DFT results

Q: What does hybrid DFT (HSE06) give for LaScTa2(PO4)4(SO4)2 (P1)?
A: The computed direct band gap is 4.93 eV, the computed fundamental gap including spin–orbit effects is 4.87 eV, the D_calc is 3.64 g/cc and the energy relative to competing phases is 48 meV atom⁻¹.

In experiments on TiZnO3 (R-3), the band gap is 3.1 eV.
Task: estimate the hybrid DFT (HSE06) result for ecandrewsite (TiZnO₃).
Answer: computed direct band gap 4.80 eV

As measured, InS (Pnnm) has a smallest direct gap of 2.58 eV (orthorhombic, single crystal, 10 K, optical absorption) and a band gap of 2.07 eV (β, orthorhombic, indirect).
Task: estimate the hybrid DFT (HSE06) result for orthorhombic InS (Pnnm).
Answer: computed direct band gap 2.54 eV and computed fundamental gap including spin–orbit effects 2.21 eV

Task: estimate the hybrid DFT (HSE06) result for triclinic CaGdThP₃O₁₂ (P1).
Answer: computed direct band gap 6.69 eV and computed fundamental gap including spin–orbit effects 6.48 eV

Task: estimate the hybrid DFT (HSE06) result for La3BeAlS7 (P63).
Answer: computed direct band gap 3.99 eV and computed fundamental gap including spin–orbit effects 3.78 eV

Task: estimate the hybrid DFT (HSE06) result for orthorhombic MnCs₂F₈ (Pnma).
Answer: computed direct band gap 2.18 eV and computed fundamental gap including spin–orbit effects 2.18 eV

Q: What does hybrid DFT (HSE06) give for cubic Au₃Sm₃Sb₄ (I4̄3d) (remark: 4f levels left out)?
A: The computed direct band gap is 1.08 eV and the computed fundamental gap including spin–orbit effects is 0.81 eV.

In experiments on CdSe0.8Te0.2 (alloy, P63mc), the band gap is 1.56 eV (film, optical absorption).
Q: What does r²SCANh give for trigonal Cd₅TeSe₄ (P3m1)?
A: The computed direct band gap is 0.96 eV, the D_calc is 5.58 g/cc and the energy relative to competing phases is 13 meV atom⁻¹.